1. LaVO4 in P21/c: r²SCAN+rVV10 lattice parameter a 6.701 Å, lattice constant b 7.259 Å, cell parameter along the c axis 8.369 Å, angle β between lattice vectors a and c 125.87 degrees [experiment: b = 7.281, c = 6.722 Å (monoclinic (monazite type), powder, P21/n setting, XRD reference data, on the paper's own axes)]
2. rock-salt CrN: r²SCAN+rVV10 lattice parameter a 4.132 Å [experiment: a = 4.14 Å (cubic B1 rocksalt, paramagnetic, 300 K)]
3. NaCl-type BaSe: optB88-vdW lattice parameter a 6.620 Å [experiment: a = 6.6 Å]
4. ZrPd in Cmcm: LAK lattice parameter a 3.379 Å, lattice constant b 10.598 Å, cell parameter along the c axis 4.453 Å